Simulation summary

ilmenite-type GeMgO3 / HSE06 / computed smallest direct gap 6.077 eV [experiment: GeMgO3 (Pbca): optical gap = 5.68 eV (polycrystal, 295 K, diffuse reflectance)]
Br6CdLi2Sn [R3, rhombohedral] / vdW-DF3-opt1 / computed smallest direct gap 2.558 eV
Bi2CaO6 [P-31m, trigonal], (0001) plane strained biaxially by -1% / rVV10 / computed smallest direct gap 1.752 eV
AlFe2Ta [Fm-3m, cubic], constrained to the VFe2Al lattice / LDA / computed smallest direct gap 0.193 eV
CdSiP2 [I-42d], +0.5% uniaxial strain along [100] / HSE06 / computed smallest direct gap 1.995 eV / E_strained − E_unstrained 0.141 meV per atom / tension-positive uniaxial stress 0.428 GPa [experiment: unstrained CdSiP2 (chalcopyrite, I-42d): smallest direct gap = 2.71 eV (90 K, thermoreflectance)]
O9Si4Sn [C2, monoclinic], constrained to the SnGe4O9 lattice / r²SCAN+rVV10 / computed smallest direct gap 4.120 eV
15R-ZnS [R3m] / HSE06 / computed smallest direct gap 3.448 eV [experiment: ZnS (β, F-43m): band gap = 3.6 eV (0 K)]
CuNSr [P42/mmc, tetragonal], constrained to the CaCuN lattice / sX-LDA / computed smallest direct gap 0.490 eV
BaLi4Sb4Sr3 [C2/m, monoclinic] / evGW@r²SCAN / computed smallest direct gap 1.848 eV
SiGe [Amm2] / HSE06 / computed smallest direct gap 1.133 eV
Hg4MgSTe4 [I-4m2, tetragonal] / r²SCAN+D4 / computed smallest direct gap 0.149 eV
MgSSeZn [I41md, tetragonal] / LDA / computed smallest direct gap 0.852 eV
Fr4S5Se [Cm, monoclinic] / DD-RSH-CAM / computed smallest direct gap 3.374 eV
Mg2P2Zn [P3m1, trigonal] / HSE06 / computed smallest direct gap 2.238 eV
ClHN2Sr4 [R-3m, rhombohedral] / HSE06 / computed smallest direct gap 2.931 eV / polycrystalline shear modulus in the Voigt-Reuss-Hill approximation 30.84 GPa / Young's modulus (Voigt–Reuss–Hill average) 75.87 GPa / C11 103.6 GPa / C12 29.74 GPa / C13 21.64 GPa
AsCdNTh [R-3m, rhombohedral], under uniaxial strain of -1.5% in the [11-20] direction / revPBE0+SOC / computed smallest direct gap 1.696 eV / E_strained − E_unstrained 1.876 meV per atom / tension-positive uniaxial stress -1.899 GPa
Al3InP2Sb2 [Cm, monoclinic] / HSE06 / computed smallest direct gap 1.728 eV / harmonic average of the effective mass of holes over crystal directions 0.226 m_0
Ge3SSnTe3 [Pm, monoclinic] / HSE06 / computed smallest direct gap 0.333 eV / harmonic average of the effective mass of holes over crystal directions 0.099 m_0
CaF6Zr [R-3, rhombohedral] / PBEsol / computed smallest direct gap 7.011 eV
K2InBiCl6 [R3] / DD-r²SCANH / computed smallest direct gap 4.176 eV
gamma-BrH4N / HSE06+D3 / computed smallest direct gap 5.667 eV
H6Rb2Si [Fm-3m, cubic], constrained to the Cs2SiH6 lattice / B3LYP / computed smallest direct gap 3.800 eV
ClCsHRb [R3m, rhombohedral] / LDA / computed smallest direct gap 3.334 eV
Al3InP4 [Amm2, orthorhombic], P = 3 GPa / GLLB-SC / computed smallest direct gap 2.476 eV
GaHRbSb [P3m1, trigonal] / LDA / computed smallest direct gap 0.787 eV
CdO3Zn2 [Immm, orthorhombic] / HSE06 (remark: doubtful) / computed smallest direct gap 0.721 eV
SSeSi [Ima2, orthorhombic], +2% biaxial strain parallel to (010), zero out-of-plane strain / HSE06+D3 / computed smallest direct gap 3.846 eV
Ge2N2O [Imm2, orthorhombic] / r²SCAN / computed smallest direct gap 3.554 eV
Ga2N6Sc3Y [P2/m, monoclinic] / r²SCAN / computed smallest direct gap 0.941 eV
GaInO4Zn [R3m, rhombohedral], P = 2.5 GPa / HSE06 / computed smallest direct gap 3.079 eV [experiment: GaInO4Zn (R-3m) at ambient pressure: band gap = 3.5 eV (single crystal)]
LiYCl4 [C2/m], -1% uniaxial strain along [010] / HSE06+D3 / computed smallest direct gap 5.297 eV / E_strained − E_unstrained 0.422 meV per atom / tension-positive uniaxial stress -0.500 GPa
wurtzite BP [P63mc], -2.4% uniaxial strain along [0001] / PBEsol / computed smallest direct gap 2.557 eV [experiment: BP (F-43m): smallest direct gap = 4.25 eV (film, photo- and electroreflectance)]